Formula, Symmetry, Case, Theory, Calculated E_g [eV], lab value
zinc silicon nitride, "R3m, No. 160", 10 GPa, MS2, 1.12, -
monoclinic InGaO3, "C2/m, No. 12", uniaxial strain ε = -1.5% along [010], DFT-r2SCAN, 2.43, "unstrained InGaO3 (β-Ga2O3 type, C2/m): band gap 3.3 eV (approximate)"
Pd3Bi2AlCl2, "I-4m2, No. 119", 0.5 GPa, PBE+D3(BJ), 0.00, -
GaAlO3, "R3c, No. 161", uniaxial strain ε = +1.6% along [0001], GLLB-SC, 6.34, "GaAlO3 (alloy, R-3c): band gap 6.45 eV (film, XPS energy-loss onset)"
germania, "I41/amd, No. 141", -, PW91, 2.36, "GeO2 (rutile, P42/mnm): band gap 4.68 eV (10 K, optical absorption)"
Pd4Al3Ga, R3, -, DFT-PBE, 0.00, -
ordered Ge0.5Si2.5N4, "Pm, No. 6", "-4.5% biaxial strain parallel to (001), zero out-of-plane strain", HSE06@PBE, 5.91, -
cubic CsO4Cl, -, -, GW (G0W0@PBE), 8.54, -